Q: What does PET-OMat-S (machine-learned potential) give for SrHfO3 (Imma, no. 74) (on the lattice of SrPtO3) (remark: without LO-TO splitting)?
A: The top optical phonon is 868 cm⁻¹.

In experiments on CO2 (alpha-CO2 (cubic), Pa-3), the highest zone-centre phonon is 2344 cm⁻¹ (film, 65 K, infrared transmission spectroscopy).
Task: estimate the r²SCAN+D3(BJ) result for CO2 (Pnma) (remark: without LO-TO splitting).
Answer: top optical phonon 2417 cm⁻¹

Q: What does rVV10 give for HgHI (P1) (remark: without LO-TO splitting)?
A: The top optical phonon is 4260 cm⁻¹.

Q: What does PBEsol give for B3N2As (P3m1, no. 156) (on the lattice of B3N2P) (remark: without LO-TO splitting)?
A: The top optical phonon is 1142 cm⁻¹.